Computed values

When Fe6NiPt (space group P4/mmm) (P4/mmm order with 67% unlike pairs) is calculated with r2SCAN, the average DOS within approximately ±0.4 eV of the Fermi level is 0.700 states/eV per atom, the degree of spin polarisation around EF is -62.16 % and the maximum local spin moment is 3.025 μ_B. We ran MACE-MPA-0 (machine-learned potential) on Zr4Mn2Ir4NiPtAl4 (space group I-42m) and found that its ΔHf is -0.71 eV/atom. When CuV3 (space group Pm-3m) is calculated with PBEsol, the average DOS within approximately ±0.2 eV of the Fermi level is 1.594 states/eV per atom and the ⟨vF⟩ is 2.394 10⁵ m/s. We ran HSE06+D3(BJ) on CCl2La2 (space group P-3m1) and found that its calculated Eg is 1.17 eV. We ran r2SCAN on Cr4MnW (space group Pmma) (remark: doubtful: it includes the strain energy of another functional's geometry) and found that its ΔHf is 0.29 eV/atom. When Fe2Pt7 (space group Fmmm) is calculated with r2SCAN, the calculated Eg is 0.00 eV. We ran rVV10 on C18H8N4O2 (space group P21/c) (at 4 GPa) and found that its calculated smallest direct gap is 1.038 eV. When Al3Co3NbTi (space group Pmm2) (on the lattice of TiNbRu3Al3) is calculated with r2SCAN, the average nearest-neighbor distance is 2.598 Å and the mean distance between the cobalt site and the 14 closest atoms is 2.847 Å. We ran LDA on InAl5Sb6 (space group Pm) and found that its hole eff. mass (directional harmonic avg.) is 0.159 m₀. We ran r2SCAN on GaN2Sb (space group P-3m1) (on the lattice of AlGaN2) and found that its average nearest-neighbor distance is 2.012 Å and its mean distance between the antimony site and the 6 closest atoms is 2.179 Å. We ran r2SCAN on CPb2Y4 (space group I4/mmm) and found that its ΔHf is -0.81 eV/atom. We ran HSE06 on MgV2O5 (space group Cmcm) (-1.2% uniaxial strain along [001]) and found that its calculated Eg is 3.51 eV. When Ga6InSb7 (space group R3) is calculated with HSE06, the calculated Eg is 0.63 eV. When TaW7 (space group P4/mmm) (+2% biaxial strain in the (100) plane) is calculated with LAK, the average DOS within approximately ±0.2 eV of the Fermi level is 0.311 states/eV per atom. When K2HfClBr5 (space group I4mm) (on the lattice of Rb2HfClBr5) is calculated with HSE06, the average nearest-neighbor distance is 2.833 Å and the mean distance between the potassium site and the 12 closest atoms is 3.824 Å. When HfZrVS6 (space group Cm) (no spin) is calculated with BEEF-vdW (remark: doubtful: it includes the strain energy of another functional's geometry), the ΔE with respect to the FM-initialized state is 139.8 meV per V atom. Measurements on NTi2 (P42/mnm) find a volume of 12.37 Å³/atom (diffraction). When anti-rutile NTi2 is calculated with SevenNet-l3i5 (machine-learned potential), the V/N is 12.4 Å³/atom. When Br6Cu2Te (space group R-3) is calculated with MACE-MPA-0+D3(BJ) (machine-learned potential), the lowest zone-center optical phonon frequency (negative if imaginary) is 40.00 cm⁻¹. In the lab, GdNbO4 (C2/c) shows a band gap of 4.93 eV (monoclinic fergusonite, powder, UV-vis diffuse reflectance). We ran mBEEF on GdNbO4 (space group C2/c) and found that its calculated Eg is 3.92 eV. When Mg2MnN4P (space group Fmm2) is calculated with WC, the total magnetic moment per atom is 0.00 μ_B/atom. We ran r2SCAN on Co4Si5V (space group P3m1) and found that its average DOS within approximately ±0.2 eV of the Fermi level is 0.498 states/eV per atom. When C10H4Br4N2 (space group Cc) (at 6 GPa) is calculated with rVV10 (remark: doubtful: the cell isn't fully relaxed), the lowest zone-center optical phonon frequency (negative if imaginary) is 50.91 cm⁻¹. When CuGaO6Si2 (space group R3) (-2% biaxial strain in the (0001) plane) is calculated with HSE06, the V/N is 8.6 Å³/atom. When RbSc2Te4Tl (space group P-6m2) is calculated with SevenNet-0 (machine-learned potential), the lowest zone-center optical phonon frequency (negative if imaginary) is 24.22 cm⁻¹. Experimentally, Kr (Fm-3m) has a band gap of 11.61 eV (solid). When face-centered cubic Kr is calculated with LDA, the calculated Eg is 6.76 eV. We ran PBEsol on FeV11 (space group Immm) and found that its V/N is 12.6 Å³/atom. When RuCo3 (space group P4/mmm) (on the lattice of MnCo3) is calculated with LDA, the total magnetic moment per atom is 1.11 μ_B/atom. When Si3C2Ge (space group Cm) (+1.5% biaxial strain in the (001) plane, other dimensions held) is calculated with r2SCAN, the average DOS within approximately ±0.4 eV of the Fermi level is 0.126 states/eV per atom. We ran HSE06 on C5CuFeN6O (space group I4mm) (+0.8% biaxial strain in the (110) plane) and found that its V/N is 20.1 Å³/atom. When Co3O4Sr (space group P4/mmm) is calculated with MACE-MPA-0 (machine-learned potential) (remark: without LO-TO splitting), the ω_max(Γ) is 425 cm⁻¹. We ran r2SCAN on Cu2O5Se2Sr3Y2 (space group I4/mmm) (on the lattice of Sr3Sc2Cu2O5Se2) and found that its hole eff. mass (directional harmonic avg.) is 0.871 m₀. We ran LDA on S2Se2VZr (space group P-3m1) (at 2 GPa) and found that its maximum local spin moment is 0.730 μ_B.